Q: What does AM05 give for a (11-20)-oriented surface of magnesium cadmium selenide MgCdSe2 [P3m1] (4.3 Å film) (remark: doubtful: it includes the strain energy of another functional's geometry)?
A: The surface energy σ is 0.32 J/m^2.

Q: What does PBEsol give for a (100)-oriented surface of barium niobium manganese arsenide BaNbMnAs2 [I-4m2] (6.0 Å film)?
A: The surface energy σ is 1.32 J/m^2.

Task: estimate the r2SCAN result for 2H-AgInO2.
Answer: calculated VBM–CBM gap 0.75 eV
As measured, AgInO2 (3-layer polytype, R-3m) has a band gap of 2.05 eV (powder, diffuse reflectance).

Q: What does PBEsol give for a film with its surfaces parallel to the (001) planes of barium chloride BaCl2 (about 9 Å thick, with I for the outermost Cl)?
A: The IP is 6.46 eV.